First-principles data

* TiMoN2 (P-3m1): MACE-MPA-0 (machine-learned potential) (remark: without LO-TO splitting) highest Γ-point phonon frequency 547 cm-1
* Ga2Al3P2As3 (Cm): PET-OMat-S (machine-learned potential) cell volume per atom 22.5 Å3/atom
* CaMg2Bi2 (P-3m1), -3% uniaxial strain along [11-20]: PBEsol lattice parameter a 4.732 Å, cell length c 7.647 Å, density 5.791 g cm⁻³, average nearest-neighbor distance 2.960 Å, distance from bismuth to the closest atom in its first coordination shell 2.889 Å, longest Bi bond length in the first coordination shell 3.287 Å [measured: unstrained CaMg2Bi2 (Al2CaSi2 type, P-3m1): density = 5.8 g/cm³ (direct density measurement); unstrained CaMg2Bi2 (trigonal CaAl2Si2-type, P-3m1): a = 4.724 Å (300 K, powder XRD)]
* 2H-GaAs, +2% biaxial strain in the (10-10) plane: PBE calculated E_gap 0.00 eV [measured: unstrained GaAs (F-43m): band gap = 1.35 eV (direct)]
* MnFeNi2 (Imm2), -1% biaxial strain in the (100) plane: PBEsol longest Mn bond length in the first coordination shell 2.479 Å, lattice strain Δd/d_0 of the (100) planes 0.944 %
* Co2Ni3Cu2 (R3m), -3% biaxial strain in the (0001) plane: PBE density of states within about 0.2 eV of the Fermi energy 0.947 states/eV per atom, DOS spin polarization near E_F -62.25 %, largest single-site spin moment (m_max) 1.739 μB, strain energy E_s 27.82 meV/atom, average in-plane stress (σ_xx + σ_yy)/2 (tensile > 0) -14.36 GPa
* Hf3Si3N8 (Imm2), at 16 GPa: r²SCAN (remark: doubtful) electron effective mass 0.62 m_e
* SmFe6S8 (R-3): PBE lattice parameter a 8.659 Å, cell length c 10.88 Å
* TiS2, sheet: PBEsol electron affinity (EA) 6.10 eV
* CaMgGe (F-43m): r²SCAN calculated E_gap 0.92 eV
* ZrTiSi2 (Pmmm): r²SCAN E_form -0.51 eV per atom
* CaAl2S4 (Fd-3m): PBEsol calculated E_g^dir 2.586 eV [measured: CaAl2S4 (Fddd): band gap = 4.63 eV (single crystal, 300 K, optical energy gap)]
* Ce3Tl (Pm-3m): SevenNet-0 (machine-learned potential) cell volume per atom 28.2 Å3/atom
* LaAgO3 (Pm-3m): PBE density of states within about 0.2 eV of the Fermi energy 0.182 states/eV per atom
* In2GaAlO6 (P-6m2): PBEsol lowest ω_opt(Γ) (< 0 if imaginary) 87.41 cm-1, average electronic part of the relative permittivity 4.231, polarization-averaged long-wavelength refractive index 2.057, birefringence Δn (n_e − n_o) -0.022
* CdZnAl4O8 (F-43m): PBEsol bulk modulus B 194 GPa
* LiLa2RuO6 (P21/c), -0.75% biaxial strain in the (010) plane: PBE+rVV10L largest single-site spin moment (m_max) 1.909 μB [measured: unstrained LiLa2RuO6 (P21/c): ordered moment = 2.2 μB (powder, for Ru, neutron diffraction)]
* CsCl-type MnHg: r2SCAN+rVV10 density of states within about 0.4 eV of the Fermi energy 0.458 states/eV per atom, largest single-site spin moment (m_max) 4.154 μB [measured: ordered moment = 3.9 μB (for Mn, neutron diffraction)]
* calcite-type FeCO3: r²SCAN lattice parameter a 4.705 Å, cell length c 15.00 Å, density 4.015 g cm⁻³, average nearest-neighbor distance 1.459 Å [measured: a = 4.69, c = 15.42 Å (siderite, powder, natural mineral in iron ore, XRD Rietveld refinement), density = 3.94 g/cm³ (siderite)]
* WAsI (P-6m2), at 1 GPa: PBE+D3(BJ) lattice parameter a 3.340 Å, cell length c 12.67 Å, density 10.46 g cm⁻³, average nearest-neighbor distance 2.669 Å, distance from iodine to the closest atom in its first coordination shell 2.791 Å, longest I bond length in the first coordination shell 2.791 Å
* hexagonal close-packed Mg, +3% biaxial strain in the (10-10) plane, other dimensions held: MEAM (force field) strain energy E_s 10.40 meV/atom, average in-plane stress (σ_xx + σ_yy)/2 (tensile > 0) 2.221 GPa
* Ga2NbSbO8 (Cm): r²SCAN (remark: doubtful) hole effective mass m_h* harmonically averaged over directions 6.734 m_e
* Mg2FeGaO5 (Ima2): PBE+U cell volume per atom 10.8 Å3/atom
* MgCdZnTe3 (P3m1): RPBE+D3 (remark: doubtful: it includes the strain energy of another functional's geometry) E_form -0.52 eV per atom